Calculated properties

tetragonal Cr<sub>3</sub>GeN (space group #113)
functional: PBE
compression modulus: 180 GPa

boron carbide (B<sub>13</sub>C<sub>2</sub>)
functional: PBE
volume per atom: 7 Å^3/atom

UHf3N4 (space group I4/mmm)
functional: r2SCAN
remark: the magnetic order is undecided
net magnetic moment μ: 0.0 Bohr magnetons per atom

α-molybdic anhydride (space group #62)
functional: r2SCAN+rVV10
compression modulus: 61 GPa

hexagonal CrCoAs (space group #189)
functional: r2SCAN
net magnetic moment μ: 1.4 Bohr magnetons per atom

orthorhombic Rb<sub>2</sub>NiAs<sub>2</sub> (space group #63)
functional: HSE06
theoretical bandgap: 0.0 eV

tetragonal GeWO<sub>4</sub> (space group #88)
functional: r2SCAN
formation energy: -1.7 eV/atom

LaLu3S6 (space group P21/m)
functional: r2SCAN
compression modulus: 79 GPa

orthorhombic Pd<sub>2</sub>GaSn (space group #31)
functional: r2SCAN
volume per atom: 18 Å^3/atom

hexagonal BaRhPdZn3 (space group P-6m2)
functional: r2SCAN
formation energy: -0.4 eV/atom

tetragonal cobalt metaborate (space group #122), double counting: following, kelvin: 600
functional: PBEsol+DMFT at 600 K, paramagnetic
paramagnetic bandgap E<sub>g</sub> calculated with DMFT: 5.7 eV
largest screened local moment along one axis from paramagnetic DMFT: 2.9 μB
largest DMFT instantaneous on-site magnetic moment (z component): 2.88 μB

columbite-(Mn) (manganese(II) niobate)
functional: r2SCAN+U
volume per atom: 12 Å^3/atom
experiment: volume = 11.73 Å³/atom (diffraction)

tetragonal KZn3Sb2As (space group P4/nmm)
functional: r2SCAN+rVV10
formation energy: -0.2 eV/atom

tetragonal zinc germanium dinitride (space group #115)
functional: r2SCAN
volume per atom: 11 Å^3/atom
experiment: ZnGeN2 (Pna21): volume = 11.40 Å³/atom (diffraction)

monoclinic Cs<sub>3</sub>FeO<sub>3</sub> (space group #12), element: Cs
functional: r2SCAN+rVV10
average binding energy of interstitial Cs: -0.25 eV/atom
ΔV/V<sub>0</sub> on Cs insertion: 37.4 %
inserted Cs per f.u.: 1
decomposition energy after filling with cesium (negative if stable): 52 meV/atom

tetragonal RbAuSe<sub>2</sub> (space group #127)
functional: DD-r2SCANH with spin-orbit coupling
theoretical bandgap: 2.1 eV

trigonal Pt<sub>3</sub>Ga<sub>5</sub>Sn (space group #156)
functional: r2SCAN
top of the filled d band: -2.36 eV

KInSn2 (space group P212121)
functional: HSE06
theoretical bandgap: 0.7 eV

orthorhombic aluminium monoxycarbide (space group #33)
functional: PBE
density: 2.98 g/cm3
energy above the convex hull of competing phases: 77 meV/atom
cohesive energy E<sub>c</sub>: 5.70 eV/atom
experiment: Al2CO (wurtzite type, P63mc): density = 3.09 g/cm³ (X-ray density, x-ray diffraction)

FeGaO3 (space group Cm)
functional: r2SCAN
noncollinear (NCL) energy gain ΔE vs. the lowest collinear (CL) state: 12.8 meV per magnetic atom
stabilisation energy of non-collinear magnetic order at fixed crystal structure: 22.5 meV per magnetic atom
stabilisation energy of non-coplanar magnetic order with respect to the lowest-energy planar or collinear order: 0.0 meV per magnetic atom
energy gain of the lowest magnetic state found (collinear or noncollinear) over the trial's own order: 12.8 meV per magnetic atom
∠(S<sub>i</sub>, S<sub>j</sub>) for the closest spins that are neither parallel nor antiparallel: 120 °
net magnetisation per magnetic atom with non-collinear spins allowed: 0.00 μB

tetragonal NaCu<sub>2</sub>Sb<sub>2</sub> (space group #139)
functional: r2SCAN+rVV10
formation energy: -0.1 eV/atom

VPS3 (space group R-3), element: V
functional: PBEsol+U+V
average Hubbard interaction ⟨U⟩ by the linear-response (LR) method: 6.13 eV
mean extended Hubbard parameter V for metal–ligand pairs (linear response): 0.51 eV
fraction of d character at the top of the valence band in PBEsol+U+V: 19 %

Na5CuO2S (space group P4/mmm)
functional: PBE
density: 2.34 g/cm3
energy above the convex hull of competing phases: -7 meV/atom
cohesive energy E<sub>c</sub>: 3.14 eV/atom

cubic KPbF<sub>3</sub> (space group #198)
functional: r2SCAN
density: 4.85 g/cm3
cohesive energy E<sub>c</sub>: 3.93 eV/atom